Calculated properties

[PBEsol] Cd₃ZnS₄ in P4̄3m, biaxial ε_∥ = -0.5%, (001) plane: calculated smallest direct gap = 1.201 eV
[TPSS] α-Si3N4 in P31c: calculated smallest direct gap = 4.807 eV; vs experimental value: optical gap = 5.6 eV (powder, diffuse reflectance edge)
[PBE] ZrSi₃Ge₄ in P3m1 (remark: doubtful: the gap is so narrow that the bands may be crossed or inverted): calculated smallest direct gap = 0.484 eV
[HSE06@PBE] Si₂CO₆ in C2, at 4 GPa: calculated smallest direct gap = 8.891 eV